First-principles data

| Formula | Symmetry | Case | measured | Functional | Result |
|---|---|---|---|---|---|
| Bh-ordered CoPt | - | at 4 GPa | CoPt (P4/mmm): ordered moment = 1.7 μB (for Co, on a powder) | vdW-DF-C09 | electronic DOS in a window of about ±0.2 eV centered on the Fermi energy 0.981 states/eV per atom; avg. Fermi velocity v<sub>F</sub> 3.670 10⁵ m/s; spin polarisation near the Fermi level -64.05 %; largest atomic spin magnetic moment 1.835 μ_B |
| PbSrHfNbO<sub>6</sub> | F-43m | - | - | LAK | electronic DOS in a window of about ±0.2 eV centered on the Fermi energy 0.345 states/eV per atom |